formula, space group, case, theory, result, expt.
Mn₆IrNiN₂, P4/mmm, under 10 GPa pressure, LDA, density of states within about 0.2 eV of the Fermi energy 1.101 states/eV per atom, -
wurtzite aluminum arsenide, -, at the lattice parameters of GaAs, HSE06, theoretical energy gap 2.44 eV, unstrained AlAs (F-43m): band gap = 2.23 eV (4 K)
MoBr6, Im-3m, -, r2SCAN, electron effective mass 1.66 m0, -
galena (PbS), Fm-3m, -, GW (G0W0 from PBE), theoretical energy gap 0.77 eV, band gap = 0.41 eV (direct)
monoclinic hafnium oxide, P2₁/c, -, PBEsol, E − E_fluorite -69.45 meV per atom, -
ordered Ta₀.₅Nb₀.₅P, Imm2, +1% equibiaxial strain in (100), PBEsol, cell volume per atom 15.7 Å^3/atom, -
BaHfPt₂, Amm2, -, PBE, density of states within about 0.2 eV of the Fermi energy 0.722 states/eV per atom; mean Fermi velocity ⟨vF⟩ 3.113 10⁵ m/s, -
In6GaAs7, R3m, -, PET-MAD-S 1.6 (machine-learned potential), elastic constant C44 22.33 GPa; Poisson's ratio (Voigt–Reuss–Hill average) 0.302; empirically predicted hardness HV 3.874 GPa; aggregate compressional wave velocity VP 4.054 km s⁻¹; isotropic aggregate VS 2.158 km s⁻¹; Debye temperature from elastic constants 237.5 K, -